La2PdCu [Fm-3m] by r2SCAN+SOC → volume 24.5 Å³ per atom
Hf2Ta2CN3 [P4mm] by PBEsol → bulk modulus 307 GPa
SrHgSi [P63/mmc], uniaxial strain ε = +2.4% along [0001] by SOGGA (remark: doubtful: the k-mesh, or the interpolation on it, may be too coarse; without LO-TO splitting) → top optical phonon 274 cm⁻¹
InPd [P63/mmc], same cell size and shape as InCu by HSE06 → lowest optical phonon at the zone centre (negative if imaginary) 83.95 cm⁻¹
Rb2LaBiTe3S [Pm] by r2SCAN → energy of formation -1.31 eV per atom
BaSrCaFeSe6 [F-43m] by r2SCAN → lowest optical phonon at the zone centre (negative if imaginary) -51.66 cm⁻¹
3R-InSe by r2SCAN+D3(BJ) → lowest optical phonon at the zone centre (negative if imaginary) 40.49 cm⁻¹, mean lattice thermal conductivity at 300 K 8.778 W/(m K), lattice thermal conductivity across the c axis at 300 K 12.36 W/(m K), lattice thermal conductivity along the c axis at 300 K 1.607 W/(m K), mean lattice thermal conductivity at 300 K with a single isotope of each element 8.960 W/(m K) [experimental value: thermal conductivity = 8.5 W/(m K) (in the basal plane, 295 K, beam-offset time-domain thermoreflectance), thermal conductivity = 0.76 W/(m K) (γ, along c)]
BaBe2As2 [I4/mmm] by r2SCANh → theoretical band gap 0.86 eV
ZnNS3 [C2/m] by r2SCAN+D3(BJ) → volume 17.0 Å³ per atom
Bi2O2S [Pnnm], uniaxial strain ε = +1% along [001] by HSE06 → lattice constant a 3.904 Å, lattice constant b 11.90 Å, lattice constant c 3.873 Å, density 8.898 g/cm³, mean distance to the nearest neighbour 2.347 Å, shortest distance from S to its first shell of neighbours 2.985 Å [experimental value: Bi2O2S (Pnnm): a = 3.874 Å (X-ray diffraction, on the paper's own axes)]
Ta2Mo3Ni [R-3m] by PBEsol → density of states within about 0.4 eV of the Fermi level 1.074 states/eV per atom, shear modulus (Hill average) 77.22 GPa, Young's modulus (Hill average) 209.7 GPa, elastic constant C11 369.5 GPa, elastic constant C12 220.1 GPa, elastic constant C13 156.2 GPa
NbPd2 [I4/mmm] by TM → energy of formation -0.36 eV per atom
Mg2Al2S2Se3 [P-3m1] by rVV10 → volume 22.7 Å³ per atom
ZrPd3Au2 [Cmmm], +1% biaxial strain in the (001) plane by HSE06 (remark: without LO-TO splitting) → top optical phonon 191 cm⁻¹
CaBeSi2N4 [I-4] by r2SCAN → volume 10.3 Å³ per atom
Au4In7Pd [P-43m] by SevenNet-0 (machine-learned potential) → energy of formation -0.22 eV per atom
WMo3S4Se2Te2 [P3m1] by HSE06+D3(BJ) → volume 18.6 Å³ per atom
ordered In0.2Al0.8Sb0.2As0.8 [R3m], +1% (11-20) biaxial strain by PBEsol → theoretical smallest direct gap 0.372 eV
AlSbSiS [P3m1] by r2SCAN+D3(BJ) → theoretical smallest direct gap 1.255 eV
TiRh2In [P4/mmm] by r2SCAN → volume 15.6 Å³ per atom
Y3OsZn2 [P4/mmm] by PBEsol → elastic constant C33 101.0 GPa, elastic constant C44 51.01 GPa, Poisson's ratio (Hill average) 0.297, longitudinal speed of sound in a polycrystal 4.185 km/s, transverse speed of sound in a polycrystal 2.250 km/s, elastic Debye temperature 271.4 K
Lu2ScCo3C6 [C2] by r2SCAN → density 8.091 g/cm³, mean distance to the nearest neighbour 1.793 Å, lattice constant a 8.089 Å, lattice constant b 5.874 Å, lattice constant c 5.574 Å, β of the conventional cell 94.00 °
Ti3Mo3AgCu [R3] by HSE12 → density of states within about 0.2 eV of the Fermi level 0.679 states/eV per atom
CaPdP [P63/mmc] by PET-OMat-S (machine-learned potential) → lowest optical phonon at the zone centre (negative if imaginary) 66.56 cm⁻¹